| Compound | Symmetry | Case | Method | Result | observed |
|---|---|---|---|---|---|
| zinc blende AlN | - | temperature: 300 | r2SCAN | lattice thermal conductivity along [001] at 300 K obtained by solving the BTE with r2SCAN force constants 312.84 W/(m·K) | AlN (phase not stated): thermal conductivity = 258 W/(m K) (ceramic, 293 K, sintered 24 h at 1800 C with Y2O3, grain boundary phase eliminated, laser flash) |
| 3R-MoS2 | R3m | (11-20) facet | r²SCAN+rVV10 | γ_surf 2.15 J/m^2 | - |
| LaCaSiI3 | P3m1 | - | r2SCAN | modulus of rigidity 7 GPa; Young's modulus of elasticity 17 GPa | - |
| 2H-GaS | - | start: r²SCAN | G₀W₀@r²SCAN | minimum direct gap from r²SCAN-based G₀W₀ 3.25 eV; lowest direct bandgap relative to the fundamental bandgap (one-shot GW from r2SCAN) 0.22 eV | smallest direct gap = 2.79 eV (powder, diffuse reflectance) |